| Formula | Symmetry | System | Method | Calculated bandgap [eV] | experiment |
|---|---|---|---|---|---|
| h-BN | P6_3/mmc | +3% (0001) biaxial strain, out-of-plane dimension fixed | LDA | 3.12 | unstrained BN (hexagonal, P63/mmc): band gap = 6.4 eV (approximate) |
| InScO3 | P63/mmc | - | r2SCAN0 | 5.09 | - |
| LiBr | P6_3/mmc | (10-10) plane strained biaxially by -1% | GW (G0W0@PBE) | 7.04 | unstrained LiBr (Fm-3m): band gap = 7.6 eV |
| Ba2SbNbO6 | Amm2 | - | HSE06@PBE | 1.65 | - |
| CuBiC2O6 | R-3 | - | PBE+D3(BJ) | 1.09 | - |
| ScGeBi3Se7 | P3m1 | - | HSE06 | 1.12 | - |
| CsO3Cl | R3m | +1.5% (11-20) biaxial strain, out-of-plane dimension fixed | PBE0@PBE | 7.88 | - |
| MoNb4N5 | Immm | at the lattice parameters of ZrNb4N5 | PBEsol | 0.00 | - |
| Cs2PbSnBr6 | I4/mmm | - | HSEsol | 1.52 | - |
| PbGe2SnTe5 | P3m1 | (0001) plane strained biaxially by +3% | PBE | 0.00 | - |
| Mg4As2O9 | P-3c1 | -3.6% biaxial strain in the (0001) plane, other dimensions held | HSE06+D3(BJ) | 5.52 | - |
| cubic SnO2 | Pa-3 | under an applied pressure of 2 GPa | HSE06@PBE | 2.24 | SnO2 (P42/mnm): band gap = 3.7 eV (n-type) |